How well do first-principles methods describe DyRu3B2 (P6/mmm)?

Volume: experiment: 13.08 Å³/atom (diffraction) | calculated: r2SCAN 13.02 Å³/atom; PBE 13.21 Å³/atom
Lattice constant c: experiment: 3.011 Å (diffraction); 3.016 Å (hexagonal CeCo3B2 type) | calculated: PBEsol 2.981 Å
Lattice constant a: experiment: 5.485 Å (diffraction); 5.474 Å (hexagonal CeCo3B2 type) | calculated: PBEsol 5.446 Å